BiScSb2Se2Te4 (space group Pm) by SevenNet-0 (machine-learned potential) → formation energy -0.51 eV per atom
PbGeF4 (space group P2_1) by DFT-LDA → formation energy -2.47 eV per atom
2H-NbS2 (space group P63/mmc), sheet, 1 layer by DFT-LDA (remark: doubtful: it includes the strain energy of another functional's geometry) → formation energy -1.25 eV per atom
spinel CdAl2O4 by DFT (PBE) (remark: doubtful: it includes the strain energy of another functional's geometry) → formation energy -2.54 eV per atom; vs lab value: formation enthalpy -1917 kJ/mol (298 K, Kubaschewski's thermochemical tables)